Computed values

Within r²SCAN, ZrZn2Ge [P4/mmm, #123] is found to have a phonon-induced electrical resistivity parallel to the basal plane at 300 K of 10.15 μΩ·cm, a c-axis electron-phonon resistivity at 300 K of 11.68 μΩ·cm, a dimensionless electron–phonon coupling λ_el-ph of 0.310 and a mean free path of electrons at 300 K of 12.85 nm. NbVInC [P-3m1, #164] was studied in r²SCAN, where its phonon-induced electrical resistivity parallel to the basal plane at 300 K equals 41.64 μΩ·cm, its c-axis electron-phonon resistivity at 300 K equals 146.5 μΩ·cm, its dimensionless electron–phonon coupling λ_el-ph equals 0.567 and its mean free path of electrons at 300 K equals 3.206 nm. NiAs-type ScTe was studied in GGA-PBEsol, where its phonon-induced electrical resistivity parallel to the basal plane at 300 K equals 54.88 μΩ·cm, its c-axis electron-phonon resistivity at 300 K equals 34.56 μΩ·cm, its dimensionless electron–phonon coupling λ_el-ph equals 0.363 and its mean free path of electrons at 300 K equals 4.140 nm. Within GGA-PBEsol, ScPd5Sb [P4/mmm, #123] (cell parameters taken from ScPd5As) is found to have a phonon-induced electrical resistivity parallel to the basal plane at 300 K of 17.02 μΩ·cm, a c-axis electron-phonon resistivity at 300 K of 11.68 μΩ·cm, a dimensionless electron–phonon coupling λ_el-ph of 0.125 and a mean free path of electrons at 300 K of 33.37 nm. Within r²SCAN, Ti4AlSnC2 [P-6m2, #187] is found to have a phonon-induced electrical resistivity parallel to the basal plane at 300 K of 12.15 μΩ·cm, a c-axis electron-phonon resistivity at 300 K of 29.76 μΩ·cm, a dimensionless electron–phonon coupling λ_el-ph of 0.209 and a mean free path of electrons at 300 K of 11.52 nm. Within GGA-PBEsol, MAX-phase Mo2GaC is found to have a phonon-induced electrical resistivity parallel to the basal plane at 300 K of 20.52 μΩ·cm, a c-axis electron-phonon resistivity at 300 K of 56.70 μΩ·cm, a dimensionless electron–phonon coupling λ_el-ph of 0.719 and a mean free path of electrons at 300 K of 3.775 nm. Within r²SCAN, CaScPt2Ga2 [P-3m1, #164] (cell parameters taken from SrScPt2Ga2) is found to have a phonon-induced electrical resistivity parallel to the basal plane at 300 K of 20.91 μΩ·cm, a c-axis electron-phonon resistivity at 300 K of 58.96 μΩ·cm, a dimensionless electron–phonon coupling λ_el-ph of 0.585 and a mean free path of electrons at 300 K of 4.862 nm. Within GGA-PBEsol, TiZrWN3 [P-6] (on the lattice of TiNbWN3) is found to have a phonon-induced electrical resistivity parallel to the basal plane at 300 K of 26.09 μΩ·cm, a c-axis electron-phonon resistivity at 300 K of 35.24 μΩ·cm, a dimensionless electron–phonon coupling λ_el-ph of 0.343 and a mean free path of electrons at 300 K of 5.603 nm. Within r²SCAN, ScZrSnN [P-6m2, #187] is found to have a phonon-induced electrical resistivity parallel to the basal plane at 300 K of 19.54 μΩ·cm, a c-axis electron-phonon resistivity at 300 K of 147.5 μΩ·cm, a dimensionless electron–phonon coupling λ_el-ph of 0.440 and a mean free path of electrons at 300 K of 7.488 nm. Ta3AlB8 [P6/mmm, #191] was studied in GGA-PBEsol, where its phonon-induced electrical resistivity parallel to the basal plane at 300 K equals 11.99 μΩ·cm, its c-axis electron-phonon resistivity at 300 K equals 20.06 μΩ·cm, its dimensionless electron–phonon coupling λ_el-ph equals 0.513 and its mean free path of electrons at 300 K equals 8.636 nm. Sc3AlN [P63/mmc] was studied in GGA-PBEsol (remark: doubtful), where its phonon-induced electrical resistivity parallel to the basal plane at 300 K equals 59.51 μΩ·cm, its c-axis electron-phonon resistivity at 300 K equals 41.87 μΩ·cm, its dimensionless electron–phonon coupling λ_el-ph equals 0.228 and its mean free path of electrons at 300 K equals 4.537 nm. Experiment gives Sc3AlN (Pm-3m) a resistivity of 41.2 μΩ cm (single crystal, film, 295 K). TiAs [P63/mmc, #194] (at a pressure of 5 GPa) was studied in GGA-PBEsol, where its phonon-induced electrical resistivity parallel to the basal plane at 300 K equals 27.02 μΩ·cm, its c-axis electron-phonon resistivity at 300 K equals 31.26 μΩ·cm, its dimensionless electron–phonon coupling λ_el-ph equals 0.158 and its mean free path of electrons at 300 K equals 9.130 nm. Within r²SCAN, ScPt2Cd [I-4m2, #119] (cell parameters taken from ScPt2In) is found to have a phonon-induced electrical resistivity parallel to the basal plane at 300 K of 11.21 μΩ·cm, a c-axis electron-phonon resistivity at 300 K of 12.67 μΩ·cm, a dimensionless electron–phonon coupling λ_el-ph of 0.218 and a mean free path of electrons at 300 K of 14.85 nm. Within GGA-PBEsol, Ni6AlAs [P4/mmm, #123] (remark: doubtful) is found to have a phonon-induced electrical resistivity parallel to the basal plane at 300 K of 35.22 μΩ·cm, a c-axis electron-phonon resistivity at 300 K of 36.07 μΩ·cm, a dimensionless electron–phonon coupling λ_el-ph of 0.127 and a mean free path of electrons at 300 K of 7.790 nm. Rh3IrAl4 [P4/mmm, #123] was studied in r²SCAN, where its phonon-induced electrical resistivity parallel to the basal plane at 300 K equals 4.686 μΩ·cm, its c-axis electron-phonon resistivity at 300 K equals 5.199 μΩ·cm, its dimensionless electron–phonon coupling λ_el-ph equals 0.116 and its mean free path of electrons at 300 K equals 63.41 nm. Within r²SCAN, SrTiPd2Al [I-4m2] is found to have a phonon-induced electrical resistivity parallel to the basal plane at 300 K of 91.40 μΩ·cm, a c-axis electron-phonon resistivity at 300 K of 219.3 μΩ·cm, a dimensionless electron–phonon coupling λ_el-ph of 0.827 and a mean free path of electrons at 300 K of 1.530 nm. Within GGA-PBEsol, ZrW2AlC2 [P63/mmc, #194] (cell parameters taken from ZrTa2AlC2) is found to have a phonon-induced electrical resistivity parallel to the basal plane at 300 K of 76.41 μΩ·cm, a c-axis electron-phonon resistivity at 300 K of 144.9 μΩ·cm, a dimensionless electron–phonon coupling λ_el-ph of 0.843 and a mean free path of electrons at 300 K of 1.926 nm. Hf3BC3 [P4/mmm, #123] was studied in r²SCAN, where its phonon-induced electrical resistivity parallel to the basal plane at 300 K equals 22.06 μΩ·cm, its c-axis electron-phonon resistivity at 300 K equals 33.78 μΩ·cm, its dimensionless electron–phonon coupling λ_el-ph equals 0.536 and its mean free path of electrons at 300 K equals 10.37 nm. YScSb [P4/nmm, #129] was studied in r²SCAN, where its phonon-induced electrical resistivity parallel to the basal plane at 300 K equals 35.60 μΩ·cm, its c-axis electron-phonon resistivity at 300 K equals 162.5 μΩ·cm, its dimensionless electron–phonon coupling λ_el-ph equals 0.277 and its mean free path of electrons at 300 K equals 4.649 nm. TaZrWMo [P4mm, #99] was studied in r²SCAN, where its phonon-induced electrical resistivity parallel to the basal plane at 300 K equals 16.42 μΩ·cm, its c-axis electron-phonon resistivity at 300 K equals 18.94 μΩ·cm, its dimensionless electron–phonon coupling λ_el-ph equals 0.875 and its mean free path of electrons at 300 K equals 3.855 nm. Mo4AuC2As [P-6m2] (on the lattice of Ta4AuC2As) was studied in GGA-PBEsol (remark: doubtful), where its phonon-induced electrical resistivity parallel to the basal plane at 300 K equals 90.11 μΩ·cm, its c-axis electron-phonon resistivity at 300 K equals 156.5 μΩ·cm, its dimensionless electron–phonon coupling λ_el-ph equals 1.317 and its mean free path of electrons at 300 K equals 1.312 nm. Ti3MoSi2 [P4/mmm, #123] was studied in r²SCAN, where its phonon-induced electrical resistivity parallel to the basal plane at 300 K equals 79.63 μΩ·cm, its c-axis electron-phonon resistivity at 300 K equals 57.08 μΩ·cm, its dimensionless electron–phonon coupling λ_el-ph equals 0.518 and its mean free path of electrons at 300 K equals 3.323 nm. Within r²SCAN, Cu6ZnGe [P-6m2, #187] is found to have a phonon-induced electrical resistivity parallel to the basal plane at 300 K of 8.383 μΩ·cm, a c-axis electron-phonon resistivity at 300 K of 5.385 μΩ·cm, a dimensionless electron–phonon coupling λ_el-ph of 0.299 and a mean free path of electrons at 300 K of 13.89 nm. Within r²SCAN, hexagonal ZrP is found to have a phonon-induced electrical resistivity parallel to the basal plane at 300 K of 25.10 μΩ·cm, a c-axis electron-phonon resistivity at 300 K of 43.47 μΩ·cm, a dimensionless electron–phonon coupling λ_el-ph of 0.253 and a mean free path of electrons at 300 K of 9.091 nm.